DFT results

rVV10 gives Hf₂SnS₃Te₃ [P3m1] a volume of 27 Å3/atom.

rVV10 gives HfPt₂S₂Se₄ [Cm] (remark: without LO-TO splitting) a highest-frequency Γ mode without LO–TO splitting of 325 cm^-1.

HSE predicts that NiAuIn [Imma] has an electronic DOS in a window of about ±0.2 eV centered on the Fermi energy of 0.326 states/eV per atom.

HSE predicts that Nb2MoRu [Fm-3m] has an E_f of -0.4 eV per atom.

GGA-PBEsol predicts that HgSb₂F₈ [C2/m] has a hole effective mass (harmonic mean over directions) of 1.815 m_0 and a highest zone-center phonon frequency of the computed cell of 519.7 cm^-1.

GGA-PBEsol predicts that TlAsTe₂ [R3m] (remark: without LO-TO splitting) has a highest-frequency Γ mode without LO–TO splitting of 173 cm^-1.

HSE gives Zr2NbPd [P4/mmm] (remark: doubtful: it includes the strain energy of another functional's geometry) an E_f of -0.4 eV per atom.

r2SCAN+rVV10 predicts that MnSiO₃ [Pmma] (remark: not the ground state) has a density ρ of 3.709 g/cm^3, an average nearest-neighbour interatomic distance of 1.709 Å, a unit-cell edge length a of 8.947 Å, a length of lattice vector b of 2.912 Å, a c-axis length of 4.503 Å and a mean distance d_avg of the 4 nearest atoms from the Mn site of 2.034 Å. Measurements on MnSiO3 (rhodonite, P-1) find a density of 3.67 g/cm³ (single crystal, natural crystals, may contain Ca).

r²SCAN gives Na₂CO₃ [P6₃/mcm] a mean κ_lat (T = 300 K) of 4.518 W m⁻¹ K⁻¹, a 300 K lattice thermal conductivity (LTC) transverse to the c axis of 3.853 W m⁻¹ K⁻¹, a lattice thermal conductivity κ_L along c at 300 K of 5.848 W m⁻¹ K⁻¹ and an isotopically pure lattice thermal conductivity κ_pure at 300 K, averaged over x, y and z of 4.581 W m⁻¹ K⁻¹. When Na2CO3 (C2/m) is measured, the thermal conductivity is 2 W/(m K) and the thermal conductivity is 1.254 W/(m K) (solid).

DFT-LDA gives LiGaSe₂ [P4̄m2] a theoretical E_g (direct) of 1.140 eV. When LiGaSe2 (Pna21) is measured, the band gap is 3.13 eV (295 K, optical transmittance).

GLLB-SC predicts that BaSrCa₂Sn₂ [Pmn2₁] has a m_e* of 0.26 m_0.

r²SCAN gives Li₄CuNBrCl [Imm2] (remark: doubtful) a hole effective mass (harmonic mean over directions) of 1.119 m_0.